Calculated properties

r²SCAN+D3(BJ) run on SrMg2Zr2O7 (Imm2, No. 44) (remark: doubtful: it includes the strain energy of another functional's geometry) finished: ΔEf = -3.4 eV per atom
DFT-r2SCAN run on Ac2SeSCl2 (P-4m2, No. 115) finished: frequency of the highest optical mode at Γ in the computed cell = 237.6 cm⁻¹, excess enthalpy over a mechanical mixture of F-43m AcSCl and F-43m AcSeCl = 3.061 meV/atom
DFT-HSE06 run on ordered Cd0.25Zn0.75S (Amm2, No. 38), -0.8% biaxial strain in the (001) plane finished: calculated smallest direct gap = 2.829 eV [experiment: Cd0.25Zn0.75S (alloy, P63mc): band gap = 3.2 eV (film, optical absorption)]
RPA@r²SCAN run on W2Nb5 (R-3m, No. 166) finished: ΔEf = 0.0 eV per atom